Crystal; Space group; Theory; Remark; Result; lab value
WTeSe; Pm; r2SCAN+rVV10; -; V/N 23.8 Å^3/atom; -
CaCd(CO3)2; R-3; r2SCAN; -; calculated direct band gap 5.04 eV; -
BaSrDyNbO6; F-43m; HSE06; 4f moments left out; net magnetic moment μ 0.00 μB/atom; -
PbSe; P63/mmc; r2SCAN+rVV10; -; "density 8.20 g/cm^3; cohesive energy (E_coh) 3.48 eV/atom"; "PbSe (Fm-3m): cohesive energy 523 kJ/mol (heats of formation); PbSe (clausthalite, cubic, Fm-3m): density 8.1 g/cm³ (single crystal)"
LiLa4AlSi4; P4/m; r2SCAN+rVV10; -; V/N 24.3 Å^3/atom; -
TaMoCo3Si; R3m; r2SCAN; -; "maximum atomic magnetic moment μ_max 0.90 μ_B; saturation magnetization 0.24 T; absolute spin polarisation at the Fermi level 17 %; magnetic energy difference ΔE = E_other − E_FM (lowest-energy other order) -2.7 meV per magnetic atom"; -
Tb3BO6; Cmc21; PBE; 4f levels left out; calculated band gap 4.43 eV; -
GaO; P21/m; a learned potential, harmonic, on a structure that the potential relaxed and DFT didn't; -; "minimum optical mode frequency at Γ from a machine-learning force field (MLFF, imaginary modes negative) 27 cm-1; highest Γ-point phonon frequency without LO-TO splitting (machine-learning potential) 774 cm-1; minimum phonon frequency over cell-doubling q-points with a machine-learned interatomic potential (negative values denote imaginary frequencies) 25 cm-1; most negative phonon frequency (MLIP, 0 if no imaginary modes) 0 cm-1; phonon ω_max (MLIP) 800 cm-1; average vibrational frequency calculated with a machine-learned force field 335 cm-1"; -
KBiF6; Fm-3m; r2SCAN; -; V/N 24.8 Å^3/atom; KBiF6 (P-4c2): volume 17.33 Å³/atom (diffraction)
AsNS2F6; C2/m; rev-vdW-DF2; -; "density 2.78 g/cm^3; E_hull (compound itself excluded from the hull) 60 meV per atom"; density 2.66 g/cm³ (monoclinic, single crystal, 293 K, X-ray density, X-ray diffraction)
BaPaTaO6; P-6c2; r2SCAN; -; "density 6.91 g/cm^3; E_hull (compound itself excluded from the hull) 59 meV per atom; cohesive energy (E_coh) 7.19 eV/atom"; -
ZrCuGe; Pnma; PBE; -; "density 7.68 g/cm^3; E_hull (compound itself excluded from the hull) -52 meV per atom; cohesive energy (E_coh) 5.08 eV/atom; density of states at the Fermi level 0.45 per eV per atom"; -
MnNi6Ge; Fm-3m; r2SCAN; -; "density 8.96 g/cm^3; E_hull (compound itself excluded from the hull) 26 meV per atom; cohesive energy (E_coh) 4.58 eV/atom; density of states at the Fermi level 0.53 per eV per atom"; -
Cs2CuBr2Cl2; I4/mmm; r2SCAN+rVV10; the magnetic order is undecided; net magnetic moment μ 0.14 μB/atom; -
Rh8IrAg3Zn12; I4/mmm; r2SCAN; -; bulk modulus 179 GPa; -
BaLaBiNiO6; I-4; r2SCAN+U; -; V/N 13.8 Å^3/atom; -
Tl2AgCuF6; Fm-3m; HSE06; -; "calculated direct band gap 2.11 eV; density 7.16 g/cm^3"; -
Pb3BeO4; P21; HSE06; -; V/N 17.9 Å^3/atom; -
YbNiSi2; Cmcm; r2SCAN; -; "shear modulus 65 GPa; Young's modulus E 165 GPa"; -
CsInBr2; Amm2; r2SCAN; -; formation energy -1.37 eV/atom; -
Ca2CuO2Br2; I4/mmm; r2SCAN linear response; -; "magnon band width W_mag (linear-response method) 527 meV; Curie-Weiss temperature from linear response -278 K; spin-wave velocity (linear response) 169.5 km s⁻¹; linear-response MFA antiferromagnetic transition temperature T_N 461 K"; -
Li3TaS4; P-43m; r2SCAN+rVV10; -; formation energy -1.29 eV/atom; -
Sb2Te2Se; R3m; HSE06; -; calculated direct band gap 0.73 eV; Sb2Te2Se (R-3m): band gap 0.34 eV (296 K, optical transmission)
KNaSO4; P-3m1; r2SCAN; -; formation energy -1.98 eV/atom; -
La2Ti3O9; P4/mmm; r2SCAN; -; "density 5.32 g/cm^3; E_hull (compound itself excluded from the hull) 25 meV per atom; cohesive energy (E_coh) 6.94 eV/atom"; -
BrClO4; P21; r2SCAN+D4; -; "density 2.70 g/cm^3; E_hull (compound itself excluded from the hull) 256 meV per atom"; -
perovskite MgNi3C; -; PBE; -; net magnetic moment μ 0.00 μB/atom; -
MgCoSi; Cmcm; r2SCAN; -; formation energy -0.26 eV/atom; -
LiGd2Cu; Fm-3m; PBE; -; formation energy -0.04 eV/atom; -
RbMn2AlO6; P1; r2SCAN+rVV10; -; bulk modulus 76 GPa; -
MnF4; I41md; r2SCANh; -; formation energy -2.54 eV/atom; MnF4 (phase not stated): formation enthalpy -1108 kJ/mol (298 K)
MnRhP; P4/nmm; r2SCAN; -; "density 7.47 g/cm^3; cohesive energy (E_coh) 4.65 eV/atom; density of states at the Fermi level 0.269 per eV per atom"; -